DFT results

Crystal & Space group & Case & Method & Result & measured \\
\hline
Si$_{2}$GeN$_{4}$ & P2$_{1}$/m & substitutional C impurity at the N site (C$_{N}$) (site 4 of 4), 1/16 substitution & DFT (LDA) & lattice constant a 7.768 Å; lattice constant b 2.936 Å; lattice constant c 7.803 Å; mean distance from the doped site to its 3 nearest neighbours 1.831 Å; change in volume per atom 1.296 % & - \\
BaSnS$_{2}$ & P2$_{1}$/c & - & DFT (LDA) & lattice constant a 5.994 Å; lattice constant b 11.87 Å; lattice constant c 6.144 Å; density 4.907 g/cm³; mean distance to the nearest neighbour 2.666 Å; β of the conventional cell 97.59 ° & a = 6.092, b = 12.162, c = 6.246 Å (monoclinic, P21/c setting, powder XRD, on the paper's own axes), density 4.65 g/cm³ (monoclinic, calculated from X-ray cell) \\